First-principles data

[r2SCAN] Eu3B2O6F3 (C2/c): hole band mass in a direction inclined at 2° to [001] = 10 m0, hole effective mass along the b axis = 21 m0
[r2SCAN] NdSF (P4/nmm) (remark: 4f levels left out): linear pressure coefficient of E_g = -20.9 meV/GPa, calculated dE_g/d ln V = 2.24 eV, calculated rate of change of the minimum vertical gap with the natural logarithm of volume = 2.24 eV, bulk modulus of elasticity = 107 GPa
[r2SCAN + SOC] NaAcTe2 (R-3m): r²SCAN energy gap with spin-orbit interaction = 1.76 eV
[r2SCAN+rVV10] zirconium tribromide (P63/mcm): CBM effective mass = 1.60 m0
[r2SCAN] InNi4Mn (F-43m): imaginary part of the interband dielectric function at 3 eV = 8.7, imaginary part of the interband dielectric function at 5 eV = 7.0
[r2SCAN+U] VNbCa2O6 (P21/c): elastic stiffness C46 = 0.7 GPa
[r2SCAN] MnSc2GeC (P4/mmm): E_form = -0.68 eV/atom
[r2SCAN] Al2ZnCu4Ti (P4/mmm): color coordinate L* = 79, a* = 1, color parameter b* = 3, C* (CIELAB color) = 3
[r2SCAN] ZnMgLa2S5 (Cmc21): CBM effective mass = 0.73 m0
[r2SCAN] LiHC2O2 (P-1): cell volume per atom = 9.7 Å^3/atom [expt.: volume 9.79 Å³/atom (120 K, diffraction)]
[r2SCAN] RuMn3Ti4 (Pmmm): ρλ product along the least favorable axis = 20.6 ×10⁻¹⁶ Ω m², degree of transport spin polarisation = -27 %
[r2SCAN] Pd2PtSn2 (Cmc21): 4d-projected electron count per Pd site in the occupied bands = 9.4, normalized first moment of the occupied Pd 4d projected density of states about E_F = -3.23 eV, 5d-projected electron count per Pt site in the occupied bands = 9.1, normalized first moment of the occupied Pt 5d projected density of states about E_F = -3.42 eV, 5s-projected electron count per Sn site in the occupied bands = 1.4, normalized first moment of the occupied Sn 5s projected density of states about E_F = -8.02 eV
[r2SCAN+rVV10] PtMgSe2 (Immm): volume-specific absorption cross-section σ_abs/V of a small sphere in H₂O (400–700 nm) = 6.7 μm²/μm³, volume-specific absorption cross-section σ_abs/V of a small sphere in H₂O (700–1350 nm) = 0.74 μm²/μm³
[r2SCAN] GaCu2Sc3 (P-3m1): imaginary part of the interband dielectric function at 0.5 eV = 43, imaginary part of the interband dielectric function at 0.75 eV = 17, imaginary part of the interband dielectric function at 1 eV = 11, imaginary part of the interband dielectric function at 1.25 eV = 9.4, imaginary part of the interband dielectric function at 1.5 eV = 12, imaginary part of the interband dielectric function at 2 eV = 13
[r2SCAN] Al3IrLa3Ge2 (P-62m): shear modulus of elasticity = 46.0 GPa, tensile modulus = 116 GPa, ν = 0.26, theoretical density = 6.83 g cm⁻³, bulk modulus of elasticity = 80.0 GPa, universal elastic anisotropy index = 1.3
[r2SCAN+U+rVV10] TiCaKCl6 (C2/c): effective mass of electrons normal to the (100) plane = 14 m0, m_e* along b = 32 m0
[HSE06] Sr3YCr2O8 (P1): calculated E_g^dir = 2.09 eV
[r2SCAN+U] Co3NiCa4Si8O24 (P1): bulk modulus B_0 = 120 GPa
[r2SCAN] Au3Cu (P4/mmm): shear modulus of elasticity = 23.5 GPa, tensile modulus = 67.2 GPa, ν = 0.43, theoretical density = 16.9 g cm⁻³, bulk modulus of elasticity = 154 GPa, universal elastic anisotropy index = 1.3
[HSE06] La2HfO5 (C2/c): calculated E_g^dir = 4.90 eV, calculated SOC-corrected band gap = 4.85 eV, calculated lowest direct bandgap including spin-orbit interaction = 4.88 eV
[r2SCAN+U] iota-phase Ce7O12: imaginary part of the interband dielectric function at 3 eV = 0.23, imaginary part of the interband dielectric function at 5 eV = 3.8
[r2SCAN+rVV10] Bi4ZnY2 (P-4m2): imaginary part of the interband dielectric function at 0.5 eV = 46, imaginary part of the interband dielectric function at 0.75 eV = 21, imaginary part of the interband dielectric function at 1 eV = 17, imaginary part of the interband dielectric function at 1.25 eV = 15, imaginary part of the interband dielectric function at 1.5 eV = 16, imaginary part of the interband dielectric function at 2 eV = 18
[r2SCAN] Ga3PdCa3Si2 (P-62m): spectral reflectance R(λ) at 450 nm = 54 %, spectral reflectance R(λ) at 550 nm = 58 %, spectral reflectance R(λ) at 633 nm = 54 %, spectral reflectance R(λ) at 650 nm = 53 %
[r2SCAN + SOC] Ca4YO(BO3)3 (Cm): spin-orbit-induced spin splitting in the valence band = 0.00 meV, spin-orbit-induced spin splitting in the conduction band = 0.00 meV